{"compound": "cadmium diarsenide", "space_group": "I4₁22, No. 98", "system": "Pd incorporated on the As sublattice (Pd_{As}), 1 in 16", "method": "DFT-r2SCAN", "lattice constant a [Å]": 8.047, "lattice constant c [Å]": 4.681, "mean distance between the dopant and its 4 nearest neighbours [Å]": 2.615, "volume change per atom [%]": -0.676}
{"compound": "RbKMg₂H₆", "space_group": "P4/mmm, No. 123", "system": "Cs incorporated on the K sublattice (Cs_{K}), 1 in 4", "method": "DFT-r2SCAN", "lattice constant a [Å]": 4.081, "lattice constant c [Å]": 8.158, "mean distance between the dopant and its 12 nearest neighbours [Å]": 2.930, "volume change per atom [%]": 2.551}
{"compound": "MgZn₃Te₄", "space_group": "Amm2, No. 38", "system": "Cu incorporated on the Zn sublattice (Cu_{Zn}) (site 2 of 2), 1 in 12", "method": "DFT-r2SCAN", "lattice constant a [Å]": 4.370, "b-axis lattice constant [Å]": 8.696, "lattice constant c [Å]": 12.46, "mean distance between the dopant and its 4 nearest neighbours [Å]": 2.607, "volume change per atom [%]": -0.849}
{"compound": "ZnInAsSe", "space_group": "R3m, No. 160", "system": "Ga incorporated on the Zn sublattice (Ga_{Zn}), 1 in 7", "method": "DFT-r2SCAN", "lattice constant a [Å]": 4.219, "lattice constant c [Å]": 20.37, "mean distance between the dopant and its 4 nearest neighbours [Å]": 2.619, "volume change per atom [%]": 1.308}
{"compound": "Mg₂HgS₃", "space_group": "Fdd2, No. 43", "system": "Ga incorporated on the Hg sublattice (Ga_{Hg}), 1 in 4", "method": "DFT-r2SCAN", "lattice constant a [Å]": 8.062, "b-axis lattice constant [Å]": 24.32, "lattice constant c [Å]": 11.53, "mean distance between the dopant and its 4 nearest neighbours [Å]": 2.323, "volume change per atom [%]": -0.589}
{"compound": "MgZn2S3", "space_group": "P63mc", "system": "Cl substituting for S (next to 3 Mg and 1 Zn), 4.17% Cl", "method": "DFT-r2SCAN", "lattice constant a [Å]": 3.889, "lattice constant c [Å]": 19.07, "mean distance between the dopant and its 4 nearest neighbours [Å]": 2.625, "volume change per atom [%]": 1.137}
{"compound": "Sr3Si5", "space_group": "P31m", "method": "DFT-r2SCAN", "lattice constant a [Å]": 7.192, "lattice constant c [Å]": 4.549}
{"compound": "B4 magnesium selenide", "system": "S incorporated on the Se sublattice (S_{Se}), 1 in 18", "method": "DFT-r2SCAN", "lattice constant a [Å]": 4.205, "lattice constant c [Å]": 6.784, "mean distance between the dopant and its 4 nearest neighbours [Å]": 2.474, "volume change per atom [%]": -0.821}
{"compound": "SrSnO3", "space_group": "P21/m", "system": "P substituting for O (site 2 of 3), 1 in 18", "method": "DFT-HSE06", "lattice constant a [Å]": 6.306, "b-axis lattice constant [Å]": 4.279, "lattice constant c [Å]": 6.763, "mean distance between the dopant and its 3 nearest neighbours [Å]": 2.537, "volume change per atom [%]": 2.843}
{"compound": "Ga₃P₂As", "space_group": "R3, No. 146", "method": "DFT-r2SCAN", "lattice constant a [Å]": 6.738, "lattice constant c [Å]": 19.25}
{"compound": "Cd₂Zn₄S₃Se₃", "space_group": "Pmm2, No. 25", "method": "DFT-r2SCAN", "lattice constant a [Å]": 3.999, "b-axis lattice constant [Å]": 4.014, "lattice constant c [Å]": 17.19}
{"compound": "La₃FeAl₃Si₂", "space_group": "P31m, No. 157", "method": "DFT-r2SCAN", "lattice constant a [Å]": 7.146, "lattice constant c [Å]": 4.406}
{"compound": "elemental silicon", "space_group": "C2/m, No. 12", "system": "substitutional Al impurity (Al_{Si}) (site 1 of 4), 3.12% Al", "method": "DFT-r2SCAN", "lattice constant a [Å]": 13.88, "b-axis lattice constant [Å]": 3.863, "lattice constant c [Å]": 6.341, "mean distance between the dopant and its 4 nearest neighbours [Å]": 2.439, "volume change per atom [%]": 0.697}
{"compound": "Zr₂Co₃Si₅", "space_group": "C2/c, No. 15", "method": "DFT-r2SCAN", "lattice constant a [Å]": 11.97, "b-axis lattice constant [Å]": 9.331, "lattice constant c [Å]": 5.465}
{"compound": "Ga₄NP₃", "space_group": "Pmm2, No. 25", "system": "Si incorporated on the P sublattice (Si_{P}) (site 1 of 2), 1 in 12", "method": "DFT-r2SCAN", "lattice constant a [Å]": 3.660, "b-axis lattice constant [Å]": 7.457, "lattice constant c [Å]": 5.219, "mean distance between the dopant and its 4 nearest neighbours [Å]": 2.343, "volume change per atom [%]": 0.484}
{"compound": "Pt8Ga", "space_group": "I4/mmm", "system": "Ag substituting for Pt (next to 2 Ga and 10 Pt), 1 in 24", "method": "DFT-r2SCAN", "lattice constant a [Å]": 8.329, "lattice constant c [Å]": 3.937, "mean distance between the dopant and its 12 nearest neighbours [Å]": 2.780, "volume change per atom [%]": 0.343}
{"compound": "SrH₁₂O₆Cl₂", "space_group": "P321, No. 150", "method": "DFT-HSE06", "lattice constant a [Å]": 7.972, "experiment": "a = 7.956, c = 4.116 Å (trigonal)"}
{"compound": "Au₄ZnGe", "space_group": "Fddd, No. 70", "method": "DFT-PBEsol", "lattice constant a [Å]": 6.265, "b-axis lattice constant [Å]": 9.049, "lattice constant c [Å]": 14.69}
{"compound": "ZrTi2Al5", "space_group": "I4/mmm", "system": "Si substituting for Al (next to 8 Al and 4 Zr), 1 in 25", "method": "DFT-r2SCAN", "lattice constant a [Å]": 3.990, "lattice constant c [Å]": 16.63, "mean distance between the dopant and its 12 nearest neighbours [Å]": 2.891, "volume change per atom [%]": -0.420}
{"compound": "Cs₂P₂MnSe₆", "space_group": "P2₁/c, No. 14", "method": "DFT-r2SCAN", "lattice constant a [Å]": 6.468, "b-axis lattice constant [Å]": 13.19, "lattice constant c [Å]": 10.05, "β (conventional cell) [°]": 126.5, "experiment": "a = 6.476, b = 13.006 Å (single crystal, 296 K, single-crystal X-ray diffraction, on the paper's own axes)"}
{"compound": "yttrium tetraboride", "space_group": "P4/mbm, No. 127", "system": "Ga incorporated on the B sublattice (Ga_{B}) (site 1 of 3), 1 in 32", "method": "DFT-r2SCAN", "lattice constant a [Å]": 7.149, "lattice constant c [Å]": 4.130, "mean distance between the dopant and its 5 nearest neighbours [Å]": 1.967, "volume change per atom [%]": 4.113}
{"compound": "strontium zirconium trioxide", "space_group": "Pnma, No. 62", "system": "Mo incorporated on the Zr sublattice (Mo_{Zr}), 12.5% Mo", "method": "DFT-r2SCAN", "lattice constant a [Å]": 5.821, "b-axis lattice constant [Å]": 8.169, "lattice constant c [Å]": 5.785, "mean distance between the dopant and its 6 nearest neighbours [Å]": 2.045, "volume change per atom [%]": -0.953}
{"compound": "Cd₃Zn₃S₂Se₄", "space_group": "Pm, No. 6", "system": "Te incorporated on the S sublattice (Te_{S}) (next to 2 Cd and 2 Zn), 1 in 4", "method": "DFT-r2SCAN", "lattice constant a [Å]": 7.192, "b-axis lattice constant [Å]": 4.128, "lattice constant c [Å]": 10.23, "mean distance between the dopant and its 4 nearest neighbours [Å]": 2.661, "volume change per atom [%]": 3.183}
{"compound": "Au₄AgSn", "space_group": "C2/m, No. 12", "method": "DFT-r2SCAN", "lattice constant a [Å]": 5.129, "b-axis lattice constant [Å]": 8.935, "lattice constant c [Å]": 5.073, "calculated density [g/cc]": 15.27, "avg. NN distance r_NN [Å]": 2.939, "avg. distance from Sn to its 12 NNs [Å]": 2.965}